Task: estimate the r²SCAN+rVV10 result for the (100) surface of CuHg2AlSe4 (I-42m).
Answer: specific surface energy 0.50 J m⁻²

Q: What does DFT (r2SCAN) give for the (110) surface plane of MnFeSi₂ (manganese iron silicide) (P2₁, #4)?
A: The specific surface energy is 1.84 J m⁻².

Q: What does the bands' velocities (r²SCAN, with PBEsol's spin-orbit correction) give for Ba2Pt3 (Cmce)?
A: The bare plasma frequency from the r2SCAN functional, after any correction for spin-orbit effects is 2.19 eV.

Task: estimate the DFT-PBEsol result for the (101) surface plane of Sr-Co-Ga compound SrCoGa₄ (Pmma, #51) (spin-unpolarized).
Answer: vacuum work function 3.41 eV

Task: estimate the AMSET without the carriers' screening of phonons (r²SCAN's bands fitted to HSE06's, with spin-orbit coupling) result for CdInSbTe (R3m).
Answer: μp at 600 K from AMSET 91 cm²/(V s), AMSET-calculated p-type power factor maximized over carrier concentration at 600 K 17.5 μW/(cm K²), p-type Seebeck coefficient S (10¹⁹ cm⁻³, 600 K, AMSET) 298 uV/K, maximum p-type thermoelectric figure of merit at 600 K (assumed κL) 0.58, AMSET hole mobility along the second-best axis at 600 K 117 cm²/(V s) and intrinsic hole–polar-phonon scattering rate at 600 K 50.7 per ps

When Sm2Be2GeO7 (P-421m) is measured, the volume is 11.47 Å³/atom (diffraction).
Task: estimate the r²SCAN+rVV10 result for melilite-type Sm₂Be₂GeO₇.
Answer: average volume per atom 11.3 Å3/atom

Task: estimate the r²SCAN+DMFT at 600 K with no U on the anions, paramagnetic, at long wavelengths result for ZnMnCl4 (P21/c) (double counting: following, bands: r2scan, kelvin: 600, wavelength: 633).
Answer: static electronic refractive index (DFT+DMFT) 1.81

Task: estimate the r²SCAN+U result for tetragonal spinel CdMn₂O₄ (remark: without scattering by spins).
Answer: r2SCAN+U phonon thermal conductivity in the a direction at 300 K from Boltzmann transport theory 10.53 W/m-K, lattice thermal conductivity along the b axis at 300 K (BTE, r2SCAN+U) 10.53 W/m-K, r²SCAN+U Boltzmann transport lattice thermal conductivity κ_lat along [001] at 300 K 5.39 W/m-K, maximum directional κL at 300 K from the r2SCAN+U phonon Boltzmann transport equation 10.53 W/m-K and directionally averaged isotopically pure lattice thermal conductivity κ_lat at 300 K from the Boltzmann transport equation with r²SCAN+U 8.90 W/m-K

Task: estimate the DFT (r2SCAN) result for ThNBr (P4/nmm, #129) (remark: without LO-TO splitting).
Answer: maximum zone-center phonon frequency (no LO-TO splitting) 581 cm-1

Q: What does DFT (r2SCAN) give for the Zr-Ag-Zn compound ZrAgZn (I4mm, #107)?
A: The shear modulus is 39 GPa and the tensile modulus is 104 GPa.

In the lab, Ba3Y4O9 (R3) shows a band gap of 5.59 eV (powder, diffuse reflectance).
Task: estimate the DFT (r2SCAN) result for Ba₃Y₄O₉ (barium yttrium oxide) (R3, #146).
Answer: calculated VBM–CBM gap 4.25 eV

Q: What does DFT (r2SCAN) give for the (221) surface plane of Ho-Ni-Cu compound HoNiCu₄ (Cmmm, #65) (spin-unpolarized)?
A: The specific surface energy is 1.68 J m⁻².